Computed values

formula & symmetry & system & method & remark & result & experiment \\
\hline
tetragonal LaYB4C4 & P4/mbm, No. 127 & - & r2SCAN meta-GGA & - & shear modulus μ 123 GPa; elastic modulus 300 GPa & - \\
monoclinic LiAlSiS4 & Pc, No. 7 & - & r2SCAN meta-GGA & - & shear modulus μ 21 GPa; elastic modulus 53 GPa & - \\
orthorhombic Zn2PtO4 & Imma, No. 74 & temperature: 300 & Boltzmann equation in r2SCAN & - & r2SCAN direction-averaged lattice thermal conductivity κL at 300 K 20.3 W/m-K; smallest principal value of the lattice thermal conductivity tensor at 300 K from the Boltzmann transport equation with r²SCAN 15.22 W/m-K; κL,max/κL,min at 300 K (r2SCAN, BTE) 1.84; mean ratio of phonon line width to phonon frequency at 300 K (DFT-BTE, r2SCAN) 1.46 %; relative coherence contribution to the lattice thermal conductivity at 300 K (BTE, r2SCAN) 1.59 % & - \\
zinc-blende GeSi & F-43m, No. 216 & - & HSE06's gap, shifted by Allen-Heine-Cardona theory (r2SCAN) and a learned potential's expansion (of a structure that only it relaxed) & - & band gap at 300 K using r2SCAN phonons 0.99 eV & - \\
rhombohedral LaAlF6(11-20) surface & R-3m, No. 166 & - & r2SCAN meta-GGA & - & ionization energy 9.53 eV & - \\
scheelite-type LuVO4 & I41/a & - & r2SCAN meta-GGA & - & computed band gap Eg 2.94 eV & LuVO4 (I41/amd): band gap = 3.76 eV (optical absorption) \\
triclinic Sc10O6Se9 & P-1, No. 2 & - & r2SCAN+rVV10 & - & computed band gap Eg 0.65 eV & - \\
CaFe2Co2 & I4/mmm & - & r2SCAN meta-GGA & - & magnetic moment per atom 1.69 μB/atom & - \\
cubic PdSnTe & P2_13, No. 198 & - & r2SCAN+rVV10 & - & bulk modulus B0 91 GPa & - \\
monoclinic WNiB2 & C2/m, No. 12 & - & r2SCAN meta-GGA & - & atomic volume 9.2 Å³/atom & - \\
orthorhombic Cs3InSbAs & Ima2, No. 46 & - & r2SCAN+rVV10 & - & bulk modulus B0 15 GPa & - \\
monoclinic CaAgI3 & C2/c, No. 15 & - & r2SCAN meta-GGA & - & enthalpy of formation -1.22 eV per atom & - \\
LiTiPtIn & F-43m & temperature: 300 & Boltzmann equation in r2SCAN & - & BTE-calculated mean phonon thermal conductivity κph at 300 K using the r²SCAN functional 7.58 W/m-K; smallest principal value of the lattice thermal conductivity tensor at 300 K from the Boltzmann transport equation with r²SCAN 7.58 W/m-K; κL,max/κL,min at 300 K (r2SCAN, BTE) 1.00; mean ratio of phonon line width to phonon frequency at 300 K (DFT-BTE, r2SCAN) 0.95 %; relative coherence contribution to the lattice thermal conductivity at 300 K (BTE, r2SCAN) 2.58 % & - \\
PbBiFeHfO6 & R3 & - & r2SCAN+U & - & maximum longitudinal piezoelectric stress coefficient 4.82 C/m2; highest longitudinal piezoelectric charge constant 49.8 pC/N; maximum shear piezoelectric coefficient 94.7 pC/N; hydrostatic piezoelectric coefficient dh 26.4 pC/N; lowest principal piezoelectric d coefficient (E ∥ polar axis) 5.4 pC/N; maximum e31,f 3.56 C/m2 & - \\
orthorhombic rhodium diphosphide (RhP2) & Pbca, No. 61 & - & r2SCAN meta-GGA & - & enthalpy of formation -0.72 eV per atom & - \\
hexagonal Ca4Tm9H4O8F15 & P6_3mc, No. 186 & - & HSE06 hybrid DFT & 4f levels left out & computed minimum direct band gap 3.77 eV & - \\
TbInF4 & P3m1 & - & r2SCAN meta-GGA & - & enthalpy of formation -3.52 eV per atom & - \\
hexagonal InZr4N3 & P6_3/mmc, No. 194 & - & r2SCAN meta-GGA & - & line resistivity at 8 nm linewidth and 300 K (square cross-section, r2SCAN with any spin-orbit coupling correction) 89.1 μΩ-cm; τ_Drude (300 K, r2SCAN, SOC-corrected where applicable) 13.0 fs; ρph(77 K) from Ziman's formula (r2SCAN, with any SOC correction) 5.94 μΩ-cm; plasma frequency ωp (r²SCAN, with any spin-orbit correction) 2.47 eV; phonon-limited temperature coefficient of resistivity α (300 K) 0.429 % per K; ρ_max/ρ_min over directions (r2SCAN, SOC-corrected where applicable) 1.04 & - \\
trigonal SrZnOTe & P3m1, No. 156 & carriers: holes & a thermal average over PBEsol's bands (fitted to HSE06's, with spin-orbit coupling) & - & hole conductivity effective mass (HSE06 bands) 0.326 m_0 & - \\
monoclinic lanthanum oxyorthosilicate & - & - & Boltzmann equation in r2SCAN & - & relative coherence contribution to the lattice thermal conductivity at 300 K (BTE, r2SCAN) 15.45 %; κL,max/κL,min at 300 K (r2SCAN, BTE) 1.37; lowest directional κL at 300 K (r2SCAN) 2.60 W/m-K; mean ratio of phonon line width to phonon frequency at 300 K (DFT-BTE, r2SCAN) 2.59 %; BTE-calculated mean phonon thermal conductivity κph at 300 K using the r²SCAN functional 3.09 W/m-K & - \\
monoclinic Rb2GeSbOS3I & P2_1, No. 4 & - & r2SCAN+rVV10 & - & magnetic moment per atom 0.00 μB/atom & - \\
orthorhombic CsBaVO4 & Pnma, No. 62 & - & r2SCAN meta-GGA & - & bulk modulus B0 50 GPa & - \\
NaLiCaPd2 & Pnma & - & r2SCAN meta-GGA & - & magnetic moment per atom 0.00 μB/atom & - \\
monoclinic Ba7Ir6O19 & C2/m, No. 12 & - & r2SCAN meta-GGA & - & bulk modulus B0 113 GPa & - \\